Q: What does r²SCAN+D4 give for sulfur dibromide in I-42d?
A: The volume is 31.1 Å³ per atom.

Measurements on LaMg (Pm-3m) find a volume of 31.29 Å³/atom (diffraction).
Q: What does PBE give for B2 LaMg in Pm-3m?
A: The volume is 31.2 Å³ per atom.